Computed values

| Crystal | Space group | Case | Functional | Remark | Result | measured |
|---|---|---|---|---|---|---|
| rhombohedral Sb2Te3 | R-3m | - | vdW-DF3-opt2 | - | B0 36 GPa | bulk modulus = 30.2 GPa (powder, high-pressure X-ray diffraction) |
| RuSe2 | Pa-3, cubic | - | r2SCAN | - | atomic volume 17.7 Å³/atom | volume = 17.41 Å³/atom (diffraction) |
| α-MnMoO4 | - | - | r2SCANh | - | calculated energy gap 3.10 eV | - |
| L12-ordered CoPt3 | - | - | HSEsol | - | B0 252 GPa | - |
| dolomite (CaMg(CO3)2) | - | - | HSE06+D3 | - | E_f -2.30 eV per atom | formation enthalpy = -2326.3 kJ/mol, or -2.411 eV/atom (298.15 K) |
| Re2P | Pnma, orthorhombic | - | PBE0 | - | B0 342 GPa | bulk modulus = 304 GPa (powder) |
| Li2GeO3 | Cmc2_1, orthorhombic | - | PET-MAD, harmonic, on a structure that the potential relaxed and DFT didn't | without LO-TO splitting | maximum zone-center phonon frequency (no LO-TO splitting) 799 cm⁻¹ | - |
| BaMnO3 | P6_3mc, hexagonal | - | r2SCAN+rVV10 | with HSE06's ε∞ | highest vibrational frequency at Γ including longitudinal-transverse optical splitting 701 cm⁻¹ | - |
| olivine-type LiMgPO4 | - | - | PBE | of the electrons alone, at long wavelengths | refraction index 1.64; Δn 0.0199 | - |
| A15 V3Si | Pm-3n, cubic | - | PBEsol | - | E_f -0.51 eV per atom | formation enthalpy = -186 kJ/mol |
| TlHgCl3 | Pnma, orthorhombic | - | r2SCAN+D3 | D3 may have made this false | calculated direct gap Eg^dir 2.94 eV | band gap = 2.74 eV (single crystal, 292 K, optical absorption edge) |
| rock-salt LaSb | Fm-3m | - | BLYP | - | lattice constant a 6.676 Å | a = 6.48 Å (NaCl type (B1)) |
| Na2Ga2GeS6 | Fdd2, orthorhombic | - | HSE06+D3 | - | lattice constant a 12.506 Å; length of lattice vector b 22.194 Å; lattice parameter c 7.099 Å | a = 12.405, b = 22.73, c = 7.274 Å (single crystal, 293 K, single-crystal X-ray diffraction, on the paper's own axes) |
| Mn3Al2Si3O12 | Ia-3d, cubic | - | r2SCAN+D4 | - | B0 182 GPa | bulk modulus = 178.8 GPa (Brillouin scattering) |
| Pd | Fm-3m | - | revPBE+D3 | - | compressional wave velocity vp 4.77 km s⁻¹; transverse sound velocity 2.15 km s⁻¹; ΘD 293 K | longitudinal speed of sound = 4540 m/s (fcc, 293 K), transverse speed of sound = 1900 m/s (fcc), Debye temperature = 271 K (calorimetric, limit T to 0 K) |
| B2 CsAu | - | - | MS2 | - | E_f -0.10 eV per atom | - |
| TlAsSe2 | P2_1/c, monoclinic | - | r2SCAN | - | cohesive energy (Ec) 2.79 eV per atom | - |
| SmBiW2O9 | Pnma, orthorhombic | on the r2SCAN structure | mBJ | 4f levels left out | calculated energy gap 4.04 eV | - |
| GdPd | Cmcm | - | vdW-DF-cx | - | E_f -0.86 eV per atom | formation enthalpy = -165.2 kJ/mol, or -0.8561 eV/atom (powder, direct synthesis calorimetry) |
| spinel MnFe2O4 | Fd-3m | on the r2SCAN+U structure | LC-ωPBE | - | calculated direct gap Eg^dir 6.54 eV | - |
| RbClO3 | R3m | - | r2SCAN+D3 | - | highest vibrational frequency at Γ including longitudinal-transverse optical splitting 1024 cm⁻¹ | - |
| Y2Mo4O15 | P2_1/c, monoclinic | on the r2SCAN structure | G0W0 and the Bethe-Salpeter equation, for the lowest exciton, which may be dark or indirect | - | calculated optical gap E_opt 3.94 eV | optical gap = 3.5 eV (roughly, from a Tauc plot for an indirect gap, at an unstated temperature, by diffuse reflectance, on a powder) |
| LiSrBO3 | P21/c | on the r2SCAN structure | B3LYP | - | calculated energy gap 6.64 eV | LiSrBO3 (P21/c): optical gap = 5.81 eV (powder, Gd-doped phosphor study, sol-gel, diffuse reflectance) |
| half-Heusler TiNiSn | - | - | r2SCAN+rVV10, corrected for spin-orbit coupling | - | E_f -0.60 eV per atom | - |
| monoclinic NaSbS2 | C2/c | - | BEEF-vdW | - | E_f -0.73 eV per atom | - |
| RuO2 | Pa-3 | - | vdW-DF3-opt2 | - | B0 299 GPa | bulk modulus = 399 GPa (cubic Pa-3) |
| CsVO3 | Pbcm, orthorhombic | - | AM05 | it relaxed far from the starting structure | calculated direct gap Eg^dir 3.01 eV | - |
| full-Heusler Ru2VSi | - | - | optB86b-vdW | - | atomic volume 12.9 Å³/atom | - |
| BiTeI | P3m1 | on the r2SCAN+rVV10 structure | G0W0@r2SCAN, plus r2SCAN's shift by spin-orbit coupling | - | calculated energy gap 0.72 eV | optical gap = 0.46 eV (light polarised E parallel to c, possibly direct transition) |
| NaCl-type LiI | - | - | r2SCANh | - | second-order elastic constant C33 35.2 GPa; second-order elastic constant C44 15.6 GPa; second-order elastic constant C66 15.6 GPa | C44 = 13.5 GPa (rock salt, single crystal) |
| LuMnO3 | P63cm | - | SCAN | - | E_f -3.03 eV per atom | - |
| B1 LaTe | - | - | rev-vdW-DF2 | - | second-order elastic constant C33 154 GPa; second-order elastic constant C44 7.8 GPa; second-order elastic constant C66 7.8 GPa | - |